Calculated properties

compound & space group & system & theory & remark & result & expt. \\
\hline
GaHfNbTi & P4mm & - & HSE06 & - & density of states within about 0.2 eV of the Fermi level 0.801 states/eV per atom; mean Fermi velocity 4.020 10⁵ m/s; shear modulus (Hill average) 37.93 GPa; Young's modulus (Hill average) 103.3 GPa; elastic constant C11 152.5 GPa; elastic constant C12 138.4 GPa & - \\
Al2CoGa & Cmcm & - & MACE-MPA-0 (machine-learned potential) & - & bulk modulus 120 GPa & - \\
In2SnAs & P63/mmc & - & r²SCAN & - & formation energy -0.04 eV/atom & - \\
Ba3CaS4 & Pmma & - & HSE06 & - & energy relative to the P4/mmm order -1.884 meV/atom & - \\
C40H60N2O6 & P-1 & at 2 GPa & non-SCC DFTB+LJ (tight binding) & - & calculated smallest direct gap 1.379 eV & C40H60N2O6 (P-1): optical gap 1.91 eV (film, optical absorption) \\
Ba2Cu2NiO2Se2 & I4/mmm & - & r²SCAN & doubtful & spin polarisation near the Fermi level -38.59 %; largest spin moment on one atom 0.894 μB & - \\
AsBi3Rh4Ti4 & P-43m & - & HSE06 & - & volume 19.0 Å³/atom & - \\
As3Be2BiSi2 & C2 & - & HSE06 & - & formation energy -0.13 eV/atom & - \\
HfSe6VZr & P312 & - & OFR2 & doubtful: it includes the strain energy of another functional's geometry & formation energy -1.18 eV/atom & - \\
C10H14N4NiO10 & P-1 & P = 2 GPa & r2SCAN+rVV10 & - & largest spin moment on one atom 1.670 μB & - \\
MgGa2HfN4 & P2/m & - & r²SCAN & - & mean electron effective mass 0.45 m_e & - \\
N8Ti3Y5 & R-3m & uniaxial [1-100] strain of -1.6% & PBEsol+DMFT & - & largest lasting moment of a d shell in the paramagnet 0.083 μB; largest instantaneous moment of a d shell 1.362 μB; mass enhancement of the quasiparticles 1.120 & - \\